tetragonal Ba<sub>2</sub>NaOSb (space group P4/mmm, no. 123) by HSE06 → calculated smallest direct gap 0.393 eV
tetragonal BrClF<sub>2</sub>Pb<sub>2</sub> (space group P4mm, no. 99) by r²SCAN → calculated smallest direct gap 3.442 eV
MgCd2Zn3S6 (space group P3m1) by DSH → calculated smallest direct gap 3.323 eV
trigonal FK<sub>2</sub>O<sub>2</sub>Rh (space group P-3m1, no. 164) by HSE06 → calculated smallest direct gap 3.752 eV
low-pressure magnesium boronitride by HSE06 → calculated smallest direct gap 2.595 eV
CaGa2P2O7 (space group R32) by PBEsol → calculated smallest direct gap 3.496 eV
tetragonal Cl<sub>2</sub>Cs<sub>2</sub>F<sub>4</sub>Pt (space group I4/mmm, no. 139), uniaxial strain ε = -1% along [001] by r²SCAN+SOC → calculated smallest direct gap 2.128 eV
Ruddlesden–Popper O<sub>7</sub>Sr<sub>3</sub>Ti<sub>2</sub>, [100], [001] shear strain component = +2.25% by GW (G0W0@r²SCAN) → calculated smallest direct gap 3.965 eV
Li5AgH4At2 (space group C222) by DSH → calculated smallest direct gap 3.486 eV
Mg4CdZnO6 (space group P-3m1) by r²SCAN → calculated smallest direct gap 2.809 eV
α-magnesium dihydride (space group P4<sub>2</sub>/mnm, no. 136), pressurized to 1.5 GPa by HSE06 → calculated smallest direct gap 5.951 eV
orthorhombic potassium aurate(III) (KAuO<sub>2</sub>) (space group Cmcm, no. 63) by DSH → calculated smallest direct gap 5.769 eV
chalcopyrite magnesium germanium diphosphide by PBEsol → calculated smallest direct gap 1.292 eV [measured: MgGeP2 (sphalerite, F-43m): band gap 2.0 eV]
ilmenite-type zinc tin trioxide (space group R-3, no. 148), +3.6% [0001] uniaxial strain, lateral dimensions fixed by HISS → calculated smallest direct gap 4.553 eV, energy relative to the unstrained cell 10.23 meV/atom, uniaxial stress, positive in tension 7.752 GPa [measured: unstrained ZnSnO3 (R-3): band gap 3.7 eV (powder, optical absorption)]
Bi4Te3S3 (space group Pmn21), +0.75% shear strain between [010] and [100] by rVV10 → calculated smallest direct gap 0.733 eV [measured: unstrained Bi2Te1.5S1.5 (alloy, R-3m): band gap 0.2 eV (ARPES at 10-80 K)]
trigonal Hg<sub>5</sub>S<sub>2</sub>Te<sub>4</sub>Zn (space group P3m1, no. 156), keeping the Cd<sub>5</sub>ZnS<sub>2</sub>Te<sub>4</sub> lattice by M11 → calculated smallest direct gap 3.566 eV
half-Heusler AsIrTi by LDA → calculated smallest direct gap 0.979 eV
InAl3P2SbAs (space group Amm2), at 3 GPa by HSE06 → calculated smallest direct gap 0.773 eV
monoclinic HI<sub>2</sub>K (space group C2/c, no. 15) by HSE06 → calculated smallest direct gap 5.058 eV
tetragonal sodium magnesium orthophosphate (NaMgPO<sub>4</sub>) (space group I-4, no. 82), pressurized to 20 GPa by M08-HX → calculated smallest direct gap 10.72 eV
orthorhombic In<sub>2</sub>Ga<sub>3</sub>AlAs<sub>6</sub> (indium gallium aluminum arsenide) (space group Pmm2, no. 25) by optB88-vdW (remark: doubtful: the gap is so narrow that the bands may be crossed or inverted) → calculated smallest direct gap 0.065 eV
YGaO3 (space group R32) by HSE06 → calculated smallest direct gap 5.086 eV
rhombohedral RaSSrTe (space group R3m, no. 160), +3% [0001] uniaxial strain, lateral dimensions fixed by HSE06 → calculated smallest direct gap 2.875 eV
tetragonal B<sub>2</sub>GaN<sub>2</sub>P (space group I-4m2, no. 119), biaxially strained by -1% in the (110) plane by DD-r²SCANH → calculated smallest direct gap 1.997 eV
monoclinic AgBa<sub>2</sub>Cd<sub>2</sub>CuS<sub>5</sub> (space group Cm, no. 8), biaxially strained by +1.5% in the (001) plane by GW (G0W0@r²SCAN) → calculated smallest direct gap 1.806 eV
orthorhombic Ga<sub>2</sub>O<sub>5</sub>Si (space group Cmcm, no. 63) by r²SCAN → calculated smallest direct gap 4.415 eV
monoclinic Li<sub>2</sub>CdThTe<sub>4</sub> (lithium cadmium thorium telluride) (space group P2/m, no. 10) by r²SCAN+SOC → calculated smallest direct gap 1.312 eV
orthorhombic Br<sub>3</sub>ClIn<sub>2</sub>Pd (space group Amm2, no. 38) by evGW@r²SCAN → calculated smallest direct gap 3.243 eV
rhombohedral Al<sub>3</sub>AsGaSb<sub>3</sub> (space group R3m, no. 160) by M06-HF → calculated smallest direct gap 4.755 eV
BeZn3O4 (space group I-42m), at 5 GPa by DD-PBE0 → calculated smallest direct gap 4.259 eV
wurtzite InN (space group P63mc), +5.4% shear strain between [1-100] and [11-20] by HSE06 → calculated smallest direct gap 0.563 eV [measured: unstrained InN (P63mc): band gap 0.7 eV (photoluminescence)]
Al3P2As (space group Pmm2) by HSE06 → calculated smallest direct gap 2.141 eV